Simulation summary

With DFT-r2SCAN, we obtain for Ta3Cu2 (space group I4/mmm) a D(E) averaged from about 0.2 eV below to about 0.2 eV above E<sub>F</sub> of 0.532 states/eV per atom.
With DFT-HSE06, we obtain for ZrPtSn (space group P-62m) a lowest Γ-point phonon frequency excluding acoustic modes (imaginary reported as negative) of -61.91 1/cm.
In the lab, unstrained InP (F-43m) shows a volume of 25.27 Å³/atom (diffraction). Calculations on zinc-blende indium(III) phosphide (space group F-43m) ((110) in-plane biaxial strain of -2.25%) with PET-MAD-S 1.6 (machine-learned potential) yield an atomic volume of 25 Å3/atom.
Calculations on cubic NdNi4Cd (space group F-43m) with DFT-HSE06 yield a calculated VBM–CBM gap of 0.0 eV.
With DFT-PBEsol, we obtain for Na<sub>2</sub>HgTe<sub>2</sub> (space group I4/mmm) a low-frequency dielectric constant of 9.
Calculations on TiWVC<sub>3</sub> (space group P3m1) ((10-10) in-plane biaxial strain of -1%) with PET-OMAD-S (machine-learned potential) yield a lowest Γ-point phonon frequency excluding acoustic modes (imaginary reported as negative) of 110.5 1/cm.
With DFT-HSE06, we obtain for Mg<sub>3</sub>HgTe<sub>4</sub> (space group P-43m) a calculated direct gap E<sub>g</sub>,dir of 1.958 eV.
When NiSi (Pnma) is measured, the highest zone-centre phonon is 398 cm⁻¹ (film, Raman scattering at room temperature). With BEEF-vdW, we obtain for nickel monosilicide (space group Pmmn) ([010]–[100] shear strain: +3%) (remark: without LO-TO splitting) a highest Γ-point phonon frequency of 402 1/cm.